Calculated properties

Formula	Symmetry	Case	Method	Remark	Result	measured
TaCd12	Im-3	-	MACE-MPA-0 (machine-learned potential)	-	lowest ω_opt(Γ) (< 0 if imaginary) 31.80 cm⁻¹	-
Hg4CdSe4Te	Imm2	-	PET-OMat-S+D3(BJ) (machine-learned potential)	-	K_0 46 GPa	-
intermetallic Ni₂Zn	Immm	-	DFT (PBEsol)	-	calculated electronic band gap 0.0 eV	-
SrB2O3F2	P31m	-	DD-RSH-CAM	-	calculated electronic band gap 11.5 eV	-
iridium silicide (Ir₃Si₂)	P3̄m1	-	DFT (r2SCAN)	-	formation enthalpy -0.7 eV atom⁻¹	-
chromium platinum phosphide (CrPt₅P)	P4/mmm	alternating spin-up and spin-down (001) planes	DFT (r2SCAN)	-	DOS near E_F (about ±0.4 eV) 0.718 states/eV per atom; largest atomic spin magnetic moment 3.438 μB; energy difference ΔE relative to the ferromagnetically initialised solution 38.67 meV per Cr atom	-
intermetallic Ga₃Cd₂	R3̄m	-	MACE-MPA-0 (machine-learned potential)	without LO-TO splitting	highest phonon wavenumber at q = 0 (without LO–TO splitting) 112 cm⁻¹	-
indium tantalum niobium oxide (In₂TaNbO₈)	P2	-	PET-MAD-S 1.6 (machine-learned potential)	-	volume per atom 12 A^3/atom	-
iron cobalt boride (Fe₅Co₃B₈)	Cm	-	OFR2	doubtful: the average over energy may be far from the value at the Fermi level itself, and can even change the other way	DOS near E_F (about ±0.4 eV) 0.607 states/eV per atom	-
B₂O₃-I	-	+1.5% [0001] uniaxial strain	DFT (r2SCAN)	-	lattice parameter a 4.343 Å; unit cell dimension c 8.480 Å; mass density 2.503 g/cm3; mean distance to the closest neighbouring atom 1.368 Å; minimum distance from B to its nearest neighbors 1.366 Å; distance from boron to the furthest atom in its first coordination sphere 1.374 Å	unstrained B2O3 (B2O3-I (hexagonal), P3121): density = 2.56 g/cm³; unstrained B2O3 (P3121): a = 4.336, c = 8.34 Å
La₄PTe₃	Cmmm	-	DFT (r2SCAN)	-	DOS near E_F (about ±0.2 eV) 0.481 states/eV per atom	-
Y₄CNS₂	P2/m	+1.6% (001) biaxial strain	DFT (PBEsol)	-	volume per atom 18 A^3/atom	-
barium strontium titanium oxide (BaSrTi₂O₆)	R3m	-	DFT (PBEsol)	-	volume per atom 12 A^3/atom	-
SiBi₄Te₇	P3̄m1	+1.5% (0001) biaxial strain	rev-vdW-DF2	-	energy difference ΔE with respect to the unstrained lattice 2.884 meV per atom; direction-averaged in-plane stress σ_ip (positive for tension) 0.924 GPa	-
vanadium molybdenum germanide (VMo₅Ge₂)	P4̄m2	-	hybrid DFT (HSE06)	doubtful: it includes the strain energy of another functional's geometry	formation enthalpy -0.3 eV atom⁻¹	-
intermetallic CrSn₂	P6₂22	(0001)-plane biaxial strain: +1.5%, cell clamped out of plane	DFT (r2SCAN)	-	DOS near E_F (about ±0.2 eV) 0.574 states/eV per atom; DOS spin polarization near E_F 0.13 %; largest atomic spin magnetic moment 3.969 μB	-
CI₃F	Pnma	under 1.5 GPa pressure	r2SCAN+rVV10	-	volume per atom 28 A^3/atom	-
intermetallic MnPd	P4/mmm	under 6 GPa pressure	rVV10	not the ground state	volume per atom 15 A^3/atom	MnPd (P4/mmm) at ambient pressure: volume = 14.84 Å³/atom (diffraction)
FePdSe4	P21/c	-	DFT (PBEsol)	-	lowest ω_opt(Γ) (< 0 if imaginary) 85.18 cm⁻¹	-
intermetallic Sc₅HfMn₄	P4/mmm	-	PET-OMat-S (machine-learned potential)	doubtful: it relaxed to a cell whose proportions differ from the given one's by over 8%	lowest ω_opt(Γ) (< 0 if imaginary) 46.59 cm⁻¹	-
GaAl4N2P3	R3m	-	DFT (PBEsol)	-	volume per atom 16 A^3/atom	-
intermetallic TaW₂Ru	Fm3̄m	in the unit cell of TaW₂Ag	WC	doubtful	average v_F 3.543 10⁵ m/s	-
intermetallic Sr₆ZnAl	Cmmm	-	BEEF-vdW	-	DOS near E_F (about ±0.2 eV) 0.877 states/eV per atom	-
SnPdTe₃Se	P3m1	+1.5% (0001) biaxial strain	OFR2	-	DOS near E_F (about ±0.2 eV) 0.425 states/eV per atom	-